Crystal  Space group  System  Method  Remark  Computed energy gap [eV]  experimental value
SrO2  I4/mmm  -  HSE06@PBE  -  4.83  -
1T-TiSe2  P-3m1  -  revPBE  -  0.00  band gap 0.08 eV (1T, normal state (1x1x1), 300 K, ARPES)
rhombohedral Li2TaSbS6  R3  (1+1) SL  PBE0@PBE  -  1.12  -
ferroelectric LiNbO3  R3c  -  r2SCAN meta-GGA  -  3.92  band gap 4.0 eV (approximate)
wurtzite InSb  P63mc  -  HSE06 hybrid DFT  doubtful: the gap is so narrow that the bands may be crossed or inverted  0.10  InSb (zincblende, F-43m): band gap 0.17 eV (300 K)
cubic LaAlO3  -  -  r2SCAN meta-GGA  -  3.97  LaAlO3 (perovskite): band gap 5.6 eV (d-state bandgap)
hexagonal AgAuTl2O4  P-6m2  -  HSE03  -  0.00  -
WTeO6  R32  2 + 2 superlattice  r2SCANh  -  2.98  -
SbGaSe2S  -  sheet, two layers, turned 180°, Se over S  r2SCAN+rVV10  -  0.56  -
LuTlPI  -  sheet, two layers, turned 180°, Tl over I  rVV10  -  1.51  -
monoclinic ordered GaAs0.5P0.5  P21/m  (2+2) SL  DFT (PBE)  -  0.44  GaAs0.5P0.5 (alloy, F-43m): band gap 2.0 eV (300 K)
PbSnSeTe  P4/mmm  -  PW91  -  0.00  -